First-principles data

Calculations on As1 Ga2 P1 (No. 11) with PBE yield a volume of 22.5 A^3/atom.

Calculations on MoPt2-type WPt2 with r2SCAN yield a volume of 15.2 A^3/atom.

Calculations on N2 Re1 Zn1 (No. 194) with PET-MAD-S 1.6 (machine-learned potential) (remark: doubtful: it relaxed to a cell whose proportions differ from the given one's by over 8%) yield a volume of 9.7 A^3/atom.

Calculations on ScInN2 (P-6m2) (+3.6% uniaxial strain along [0001]) with PBEsol yield a volume of 14.2 A^3/atom.

Experimentally, F2 Sr1 (Fm-3m) has a volume of 16.26 Å³/atom (diffraction). With SevenNet-l3i5 (machine-learned potential), we obtain for F2 Sr1 (No. 62) a volume of 15.4 A^3/atom.

Calculations on Pt1 Ru1 (No. 187) (biaxial ε∥ = -1.5%, (11-20) plane) with optB88-vdW yield a volume of 14.7 A^3/atom.

With r2SCAN+D3(BJ), we obtain for Se2 Zr1 (No. 137) a volume of 23.7 A^3/atom.

With PBEsol, we obtain for Cu1 S4 Sm2 (No. 139) a volume of 20.1 A^3/atom.

With PBE+U, we obtain for Co1 Cr1 F6 K1 (No. 15) a volume of 15.8 A^3/atom.

With MS2, we obtain for Au1 Mn1 (No. 221) (remark: not the ground state) a volume of 16.2 A^3/atom.

With PET-OMat-S (machine-learned potential), we obtain for Ca1 P4 Pd4 Zr1 (No. 12) (biaxial ε∥ = -0.5%, (100) plane) a volume of 16.2 A^3/atom.

When TaVO5 (Pnma) is measured, the volume is 16.19 Å³/atom (diffraction). With PET-OMat-S+D3(BJ) (machine-learned potential), we obtain for TaVO5 (I4mm) a volume of 17.4 A^3/atom.

With PET-OMAD-S (machine-learned potential), we obtain for B2 Cu1 Li1 Si2 (No. 164) (under 3 GPa) a volume of 11.7 A^3/atom.

With LDA, we obtain for Ca1 Co5 Hf1 Ni5 (No. 35) ([010] axis strained uniaxially by -2.4%) a volume of 12.1 A^3/atom.

With PBEsol, we obtain for Al1 C6 Ta8 Ti1 (No. 187) (biaxial ε∥ = -1.2%, (0001) plane) a volume of 12.6 A^3/atom.

With PBEsol, we obtain for F1 In2 P1 (No. 129) a volume of 20.7 A^3/atom.